Computed values

r²SCAN+D3(BJ) run on Co2S (No. 63), pressure: 2 GPa finished: lattice constant a = 3.348 Å, lattice constant b = 13.39 Å, lattice constant c = 3.509 Å, density = 6.330 g/cm³, mean distance to the nearest neighbour = 2.142 Å, shortest distance from S to its first shell of neighbours = 2.136 Å
PBEsol run on MnN (I4/mmm), +1% biaxial strain in the (001) plane finished: density of states within about 0.4 eV of the Fermi level = 0.516 states/eV per atom, largest spin moment on one atom = 2.953 μB, magnetocrystalline anisotropy (positive for an easy axis) = 0.020 meV/atom, magnetocrystalline anisotropy per volume (positive for an easy axis) = 0.379 MJ/m³, orbital moment of the most magnetic element = -0.003 μB, energy relative to the unstrained cell = 2.532 meV/atom; vs observed: unstrained MnN (θ, tetragonally distorted rocksalt, I4/mmm): ordered moment 3.3 μB (for Mn, 298 K, neutron powder diffraction)
rVV10+U run on Ag2UO4 (I4/mmm) finished: theoretical band gap = 0.88 eV
r2SCAN run on GaAuZr (No. 194) finished: density = 10.91 g/cm³, mean distance to the nearest neighbour = 2.725 Å, lattice constant a = 4.462 Å, lattice constant c = 6.320 Å, mean distance from the Au site to its 3 nearest neighbours = 2.576 Å
PBEsol run on ordered GaSb0.25P0.75 (No. 186) finished: volume = 22.0 Å³/atom
PBEsol+D3(BJ) run on NaSbS2 (C2/m) finished: theoretical smallest direct gap = 0.345 eV; vs observed: NaSbS2 (alloy, Fm-3m): smallest direct gap 2.0 eV (film, optical absorption)
HSE06 run on Ni2Ba3O6 (No. 139) finished: largest spin moment on one atom = 1.245 μB
vdW-DF run on Mo4Hf3 (No. 139) finished: density of states within about 0.2 eV of the Fermi level = 1.296 states/eV per atom
PBEsol run on Mg3HgZn4Se8 (P3m1) finished: hole mass (harmonic mean over directions) = 0.302 m_e
PBEsol+SOC run on MoFe2AuN (P4/mmm) finished: density of states within about 0.2 eV of the Fermi level = 0.950 states/eV per atom, largest spin moment on one atom = 2.382 μB, largest orbital moment on one atom, in size = 0.078 μB
WC run on NbAlO4 (No. 63) (remark: doubtful: it includes the strain energy of another functional's geometry) finished: formation energy = -2.73 eV/atom
rigid-ion Morse (force field) run on Al2SrO4 (No. 11) (remark: without LO-TO splitting) finished: highest zone-center phonon frequency = 819 cm-1